Calculated properties

When Ta (Fm-3m) is calculated with PBEsol+SOC, the average volume per atom is 18.2 Å^3/atom. Measurements on Ta (P-421m) find a volume of 18.41 Å³/atom (diffraction).

When BaSrNiWO₆ (#216) (-1.6% axial strain in the [001] direction) is calculated with DFT (PBEsol), the largest atomic spin magnetic moment is 1.575 μB, the strain energy is 2.058 meV/atom and the stress along the uniaxial loading direction (positive for tension) is -3.190 GPa.

When Os (#194) (+3% (112̄0) biaxial strain) is calculated with DFT (r2SCAN) (remark: without LO-TO splitting), the highest phonon wavenumber at q = 0 (without LO–TO splitting) is 173 cm⁻¹.

We ran optB88-vdW on 3R-WS2 (R3m) and found that its average volume per atom is 18.4 Å^3/atom. Measurements on it find a volume of 17.74 Å³/atom (diffraction).